beta-NH4CH2O2N: calculated and measured properties

Volume. Calculations give 7.63 Å³/atom with r2SCAN+rVV10. Measurements give 7.86 Å³/atom (diffraction).